RPBE on r2SCAN geometries gives interstitial Mg in amorphous Ta50N32O18 (relaxed from the largest voids, mean over sites) (remark: not checked against measurements; a learned potential made the glass; the glass settled further at some sites) an insertion energy relative to bulk Mg of -0.82 eV.

LAK on r2SCAN geometries gives a Zn atom (bonded to 5 O; 3.52 Å from the defect) at interstitial H (charge -1; as H on metal; nearest metals Zn at 1.7 Å, In at 1.8 Å, Ga at 2.9 Å, Zn at 3.0 Å and In at 3.2 Å) in InGaZnO4 with an amorphous structure (remark: such values missed their lab check; a learned potential made the glass; usually not the lowest form at this charge; includes a lasting rearrangement of the glass) a ⁶⁷Zn quadrupole coupling constant (C_Q) of 12.7 MHz.

DFT-r2SCAN gives P substituting for Si at the coincidence interface of C54 TiSi2(001) with Ru(0001) (one solute atom per 0.79 nm², matched at 1:3 surface cells, rotated by 29.9°, Ru strained by 2% and 1.4%, with a the shortest axis and c the longest) (remark: this method missed its lab check; an idealized interface, with no sites tried inside the Ru; the conductor would break within itself first) a Rice-Wang ΔW_sep per solute, solute retained on the cleaved TiSi2 surface (< 0 embrittling) of -0.36 eV and a change in work of separation per unit area, solute on the TiSi2 fracture surface of -0.07 J/m2.

detailed balance with unit sticking on rev-vdW-DF2 gives BHI2/Mo(110) (remark: this method missed its lab check on binding energies; some starts fell apart, so it may be short-lived) a log10 of the desorption rate constant in s⁻¹ at 200 °C of 2.4, a log10 of the desorption rate constant in s⁻¹ at 300 °C of 4.9 and a log10 of the desorption rate constant in s⁻¹ at 400 °C of 6.5.

rev-vdW-DF2 predicts that N(CH3)2 adlayer on Si-terminated TaSi2(10-12) (1.53 nm² cell) (remark: not checked against measurements) has an integral formation energy per adsorbate at 0.7 nm⁻² coverage, vs. CH4(g), NH3(g) and H2(g) of 0.60 eV, an integral formation energy per adsorbate at 1.3 nm⁻² coverage, vs. CH4(g), NH3(g) and H2(g) of 0.63 eV, an integral formation energy per adsorbate at 2.0 nm⁻² coverage, vs. CH4(g), NH3(g) and H2(g) of 0.65 eV, an integral formation energy per adsorbate at 2.6 nm⁻² coverage, vs. CH4(g), NH3(g) and H2(g) of 0.79 eV and an integral formation energy per adsorbate at 3.9 nm⁻² coverage, vs. CH4(g), NH3(g) and H2(g) of 0.95 eV.

ωB97M-V//PBE0-D3(BJ) gives the gas-phase reaction W(tBu)F5 → WF5 + tBu a BDE_298 of 162.2 kJ/mol, a reaction Gibbs free energy at 298 K and 1 bar of 97 kJ/mol, a reaction Gibbs free energy at 500 K and 1 bar of 53 kJ/mol and a reaction Gibbs free energy at 700 K and 1 bar of 10 kJ/mol.

PBEsol on r2SCAN geometries predicts that cobalt incorporated on the niobium sublattice (CoNb) in NbB2 [P6/mmm] (remark: not checked against measurements) has a heat of solution of cobalt (references: bulk Co and bulk Nb) of 1.95 eV.

optB88-vdW//r2SCAN+rVV10 gives the reaction O-H* + Hf(NMe2)4 → O-Hf(NMe2)3* + HNMe2 (Hf(NMe2)4 = tetrakis(dimethylamido)hafnium) at a full inhibitor layer of 1,2,4-triazole (bound by triazole + OH* → C2H2N3* + H2O; 4.2 per nm²) on amorphous HfO2 surface with an OH density of 6.7 nm⁻² (1.19 nm² cell) (remark: not checked against measurements; a surface atom is drawn up, over an unknown barrier; one patch of a glass that a learned potential made) a reaction energy from the separated reactants to the adsorbed products of -0.60 eV and a reaction energy including product desorption, relative to the separated reactants of -0.27 eV.

r2SCAN+rVV10//rev-vdW-DF2 predicts that Al(C2H5)3 adsorbed on Al-terminated θ-CuAl2(001) precovered with 2.2 dmap per nm² (1.83 nm² cell, dmap: 1-dimethylamino-2-propoxide) (remark: the same calculation in rev-vdW-DF2 missed its lab check on clean surfaces; the surface itself rearranges; it may split as it lands; the clean surface's cell may differ in width; it binds differently on the clean surface) has a ΔE_ads relative to the clean surface (positive = weaker adsorption) of 0.09 eV.

optB86b-vdW predicts that the H-MoSTe/MoSe2 heterobilayer with AbA BaB stacking (top layer S-Mo-Te from the bottom up) (sites lettered from the bottom, anions in capitals, strained to a common lattice) (remark: not checked against measurements; sensitive to the choice of valence shells) has an interlayer spacing d (between the facing atomic planes) of 3.093 Å.

optB88-vdW//r2SCAN+rVV10 gives the reaction O-H* + AlMe2(OiPr) → O-AlMe(OiPr)* + CH4 (AlMe2(OiPr) = isopropoxodimethylaluminium) at a full inhibitor layer of acetic acid (bound by AcOH + OH* → C2H3O2* + H2O; 3.4 per nm²) on amorphous SiO2 surface with an OH density of 4.1 nm⁻² (1.45 nm² cell) (remark: not checked against measurements; an unconfirmed saddle; one patch of a glass that a learned potential made; the slab has a lower form) a ΔE‡ relative to the separated reactants of -0.33 eV, an activation barrier from the adsorbed state of 1.20 eV and a shift of the transition-state energy by the inhibitor, inhibited less uninhibited surface, each at its best site of 0.81 eV.

rev-vdW-DF2 predicts that MoF5 on β-Mo2N(001) with both Mo and N atoms in the terminating layer has a ZPE change on adsorption of 0.05 eV, a net Bader charge of the adsorbate of -1.45 e, a change in work function due to adsorption of one adsorbate per 1.08 nm² of 1.27 eV and a highest harmonic vibrational frequency of the adsorbate of 611 cm^-1.

r2SCAN + transition-state theory with r2SCAN vibrations predicts that Ru2Si [Pnma] (0.2 at.% excess Ru) (remark: this method missed its lab check on diffusion in compounds; a lower path may exist) has an activation energy for net-transport (non-tracer) diffusion of whole formula units along the c axis at 300 °C of 4.57 eV, a base-10 logarithm of the formula-unit diffusion coefficient for net, non-tracer transport parallel to c, in cm²/s, at 100 °C of -58.9, a base-10 logarithm of the formula-unit diffusion coefficient for net, non-tracer transport parallel to c, in cm²/s, at 300 °C of -37.5, a base-10 logarithm of the formula-unit diffusion coefficient for net, non-tracer transport parallel to c, in cm²/s, at 400 °C of -31.5, a D0,c(formula unit), net transport, not tracer of 500 cm²/s and a c-axis activation volume for net diffusive transport of whole formula units (not tracer diffusion) of 0.57 atomic volumes.

RPBE//r2SCAN+rVV10 gives the etch step *NbF + *F → NbF2(g) (the Nb is an adatom, and takes F from the terrace) on Nb(110) with 3.3 F per nm² on its terrace (1.23 nm² cell) (remark: not checked against measurements) a reaction energy to the adsorbed products, before desorption of 0.47 eV and an E(adsorbed product, lowest form found) − E(reactant state) of -0.43 eV.

r2SCAN+rVV10 predicts that H2S/Si(111)-(2×2) adatom/rest-atom reconstruction (bare) (coverage 0.65 per nm², intact) (remark: this method missed its lab check; at best metastable, as a reacted form is lower in r2SCAN+rVV10) has an E_ads (negative for stable adsorption) of -0.35 eV.

rev-vdW-DF2 gives C54-TiSi2 a mean atomic volume of 14.1 Å³/atom. As measured, it has a volume of 14.14 Å³/atom (diffraction).